{"formula": "FeGaO3", "sg": "R32", "case": "+2.4% biaxial strain in the (11-20) plane, other dimensions held", "xc": "optB88-vdW", "remark": "not the ground state", "largest local magnetic moment (spin contribution) [μB]": 4.071, "measured": "unstrained FeGaO3 (Pna21): ordered moment = 4.5 μB (for Fe, Fe2 site)"}
{"formula": "NiBr3", "sg": "R-3", "xc": "r²SCAN", "largest local magnetic moment (spin contribution) [μB]": 0.958}
{"formula": "FeBr2", "case": "two-dimensional crystal", "xc": "HSE", "largest local magnetic moment (spin contribution) [μB]": 3.620}
{"formula": "Mn2IrBa3O9", "sg": "R3m", "xc": "RPBE", "largest local magnetic moment (spin contribution) [μB]": 2.554}
{"formula": "ordered Cd2MnSe1.5Te1.5", "sg": "Pm", "xc": "HSE", "largest local magnetic moment (spin contribution) [μB]": 4.510}
{"formula": "CuNdLaO4", "sg": "I4mm", "case": "-1.6% uniaxial strain along [110]", "xc": "GGA-PBE", "largest local magnetic moment (spin contribution) [μB]": 2.668, "stress along the uniaxial loading direction (positive for tension) [GPa]": -4.290}
{"formula": "Fe2SbTe", "sg": "P-6m2", "case": "-1.6% uniaxial strain along [0001]", "xc": "HSE", "largest local magnetic moment (spin contribution) [μB]": 2.528}
{"formula": "Pt3Ir2Mn3", "sg": "Ibam", "xc": "GGA-PBE", "largest local magnetic moment (spin contribution) [μB]": 3.220}
{"formula": "VOCl", "sg": "Pmmn", "xc": "r²SCAN+D3(BJ)", "largest local magnetic moment (spin contribution) [μB]": 1.524, "measured": "ordered moment = 1.3 μB (for V, 2 K, neutron powder diffraction)"}
{"formula": "MgFeO2", "sg": "Pmmm", "case": "+1% biaxial strain in the (001) plane", "xc": "DFT-LDA", "largest local magnetic moment (spin contribution) [μB]": 3.267, "strain energy [meV per atom]": 1.705, "mean biaxial stress (tension positive) [GPa]": 3.326}
{"formula": "EuGd3B24", "sg": "P4/mmm", "xc": "PBE+U", "largest local magnetic moment (spin contribution) [μB]": 6.890}
{"formula": "CoVNb2O8", "sg": "Cmm2", "xc": "r²SCAN", "largest local magnetic moment (spin contribution) [μB]": 1.030}
{"formula": "LiCoP2O7", "sg": "P1", "xc": "r²SCAN", "largest local magnetic moment (spin contribution) [μB]": 3.130}
{"formula": "SnFeNaO4", "sg": "Pmc2_1", "xc": "PBE+U", "largest local magnetic moment (spin contribution) [μB]": 4.300}
{"formula": "CaCr2F10", "sg": "C2", "xc": "PBE+U", "largest local magnetic moment (spin contribution) [μB]": 2.020}
{"formula": "NdS", "sg": "Fm-3m", "case": "+2.4% uniaxial strain along [001]", "xc": "HSE", "largest local magnetic moment (spin contribution) [μB]": 3.047}
{"formula": "Mo2GdKO6", "sg": "P4/mmm", "xc": "GGA-PBE", "largest local magnetic moment (spin contribution) [μB]": 6.583}
{"formula": "Cr2Se3", "sg": "R-3", "xc": "DFT-LDA", "largest local magnetic moment (spin contribution) [μB]": 2.314, "measured": "ordered moment = 2.6 μB (for Cr, 6.5 K, quoted from the magnetic structure study of Adachi et al.)"}
{"formula": "VS2", "case": "two-dimensional crystal, +3% biaxial strain in its plane", "xc": "PBE+U", "largest local magnetic moment (spin contribution) [μB]": 1.131}
{"formula": "ordered Na0.75Li0.25FeS2", "sg": "P1", "xc": "GGA-PBE", "largest local magnetic moment (spin contribution) [μB]": 3.009}
{"formula": "normal spinel TiFe2O4", "xc": "HSE", "largest local magnetic moment (spin contribution) [μB]": 3.443, "measured": "TiFe2O4 (phase not stated): ordered moment = 4.2 μB (for Fe, 4.2 K)"}
{"formula": "ReMo3S8", "sg": "P-6m2", "case": "+3% biaxial strain in the (0001) plane", "xc": "PBE+D3(BJ)", "largest local magnetic moment (spin contribution) [μB]": 0.325, "strain energy [meV per atom]": 18.05, "mean biaxial stress (tension positive) [GPa]": 5.566}
{"formula": "Ni16V6GeSi6", "sg": "Fm-3m", "xc": "GGA-PBE", "largest local magnetic moment (spin contribution) [μB]": 0.980}
{"formula": "CuZn5O6", "sg": "P3m1", "xc": "GGA-PBE", "largest local magnetic moment (spin contribution) [μB]": 0.303}